r2SCAN predicts that LuNi2Si2 [I4/mmm] has a unit-cell parameter a of 3.883 Å and a c lattice constant of 9.454 Å. r2SCAN gives Y2CdGe2 [P4/mbm] a unit-cell parameter a of 7.295 Å and a c lattice constant of 4.201 Å. LDA predicts that layered hexagonal (held flat) AlN with In on 50% of the cation sites (stress-free, one quasi-random Al24In24N48 cell) (remark: not checked against measurements) has an a lattice parameter of 3.478 Å and a c-axis lattice constant of 4.577 Å. LDA gives layered hexagonal (held flat) AlN with B on 20.8% of the cation sites (stress-free, one quasi-random Al38B10N48 cell) (remark: not checked against measurements) an a lattice parameter of 3.091 Å and a c-axis lattice constant of 4.410 Å. LDA gives layered hexagonal GaN doped with 25 cat% Sc, held flat (epitaxial constraint: wurtzite-phase (0001), biaxial strain -1%, single quasirandom configuration, Ga36Sc12N48) (remark: not checked against measurements) an a lattice parameter of 3.206 Å and a c-axis lattice constant of 4.922 Å. PBEsol gives rutile TiO2 with 1 Zn for Ti and 2 Sb for Ti in 8 formula units (lowest arrangement found, stress-free, space group Imm2, the ideal rutile cell's axes a ≤ b) (remark: not checked against measurements; its symmetry isn't settled; one mode may be slightly unstable) a unit cell parameter a of 4.633 Å, a b-axis length of 4.633 Å, a c lattice parameter of 3.018 Å, a cell volume divided by the number of formula units of 32.40 Å³ and a largest departure of a unit-cell angle from 90° of 0.3 deg. r2SCAN predicts that ZnO (wurtzite), Mg content 16.7% of cation sites ((0001) epitaxial film, -1% biaxial strain, alloy modeled by one Zn40Mg8O48 SQS) (remark: not checked against measurements) has an a lattice parameter of 3.208 Å and a c-axis lattice constant of 5.247 Å. LDA predicts that the rutile polymorph of TiO2 ((111) epi film at 50% of full lattice-matching strain to WO2, sp. gr. C2/c, ideal rutile coordinates with a ≤ b) (remark: not checked against measurements) has a unit cell parameter a of 4.635 Å, a b-axis length of 4.635 Å, a c lattice parameter of 2.903 Å, a cell volume divided by the number of formula units of 31.15 Å³ and a largest departure of a unit-cell angle from 90° of 1.8 deg. PBEsol predicts that Sc-doped zinc-blende GaN (4.17% of cations replaced) (σ = 0, single SQS configuration, Ga46Sc2N48) has an a lattice parameter of 4.513 Å. r²SCAN+rVV10 predicts that wurtzite GaN with Sc on 16.7% of the cation sites, with the dopants filling whole columns along c (stress-free, Ga40Sc8N48 cell) has an a lattice parameter of 3.237 Å and a c-axis lattice constant of 5.187 Å. r²SCAN+rVV10 gives polar orthorhombic (Pca21) HfO2 with Al on 6.25% of the cation sites and compensating vacancies on 1.56% of the O sites ((001) film at -1% biaxial strain, one quasi-random Hf30Al2O63 cell) (remark: not checked against measurements) an a lattice parameter of 5.171 Å, a b-axis lattice constant of 4.948 Å and a c-axis lattice constant of 5.062 Å. r2SCAN predicts that polar Pca2₁ orthorhombic HfO2 ((011) film, -3% epitaxial strain) (remark: not checked against measurements) has an a lattice parameter of 5.089 Å, a b-axis lattice constant of 5.040 Å and a c-axis lattice constant of 5.046 Å. r²SCAN+rVV10 predicts that Ca/Si co-substituted wurtzite AlN with cation-site fractions of 8.33% Ca and 8.33% Si (σ = 0, single SQS configuration, Al40Ca4Si4N48) (remark: not checked against measurements) has an a lattice parameter of 3.141 Å and a c-axis lattice constant of 5.034 Å. PBEsol predicts that PdAl2 [Fm-3m] has a unit-cell parameter a of 5.8875 Å. r²SCAN+rVV10 gives GaN (wurtzite), In content 33.3% of cation sites ((0001) epitaxial film, +1% biaxial strain, alloy modeled by one Ga32In16N48 SQS) (remark: not checked against measurements) an a lattice parameter of 3.328 Å and a c-axis lattice constant of 5.316 Å. LDA predicts that O-deficient orthorhombic Pca2_1 HfO2 with uncompensated vacancies on 1.56% of the O sites (0% biaxially strained (111) film, modeled with a cell of Hf32O63) (remark: not checked against measurements) has an a lattice parameter of 5.179 Å, a b-axis lattice constant of 4.976 Å and a c-axis lattice constant of 4.988 Å. r2SCAN predicts that Ba3Hg10In [Immm] (axes a < b < c) has a unit-cell parameter a of 5.237 Å, a cell length b of 10.085 Å and a c lattice constant of 15.241 Å. HSE06 predicts that Mg/Zr co-substituted wurtzite Al0.75Sc0.25N with cation-site fractions of 2.08% Mg and 2.08% Zr (σ = 0, single SQS configuration, Al34Sc12ZrMgN48) (remark: not checked against measurements) has an a lattice parameter of 3.237 Å and a c-axis lattice constant of 5.008 Å. PBEsol gives Ti-substituted Pca2₁ Hf0.5Zr0.5O2, 6.25% of cation sites ((111) epitaxial film, -2% biaxial strain, alloy modeled by one Hf15Zr15Ti2O64 SQS) (remark: not checked against measurements) an a lattice parameter of 5.185 Å, a b-axis lattice constant of 4.979 Å and a c-axis lattice constant of 5.008 Å. LDA predicts that RP-phase Ca2TiO4 (stress-free, space group Pbca, the ideal Ruddlesden-Popper cell's axes a ≤ b) (remark: this method missed its lab check) has a unit cell parameter a of 3.773 Å, a b-axis length of 3.773 Å, a c lattice parameter of 11.668 Å and a cell volume divided by the number of formula units of 83.04 Å³. r2SCAN predicts that HfRuSi [P-62m] has a unit-cell parameter a of 6.625 Å and a c lattice constant of 3.671 Å. Measurements on it find a = 6.643, c = 3.646 Å. PBEsol gives rock salt-type GaN:Lu (41.7% of cations) (σ = 0, single SQS configuration, Ga28Lu20N48) (remark: not checked against measurements) an a lattice parameter of 4.498 Å. r2SCAN gives ScIr3Si7 [R-3c] a hexagonal lattice constant a of 7.523 Å and a cell dimension c referred to hexagonal axes of 19.904 Å. r²SCAN+rVV10 gives rock salt-type AlN:Cr (4.17% of cations) (σ = 0, single SQS configuration, Al46Cr2N48) (remark: not checked against measurements) an a lattice parameter of 4.040 Å.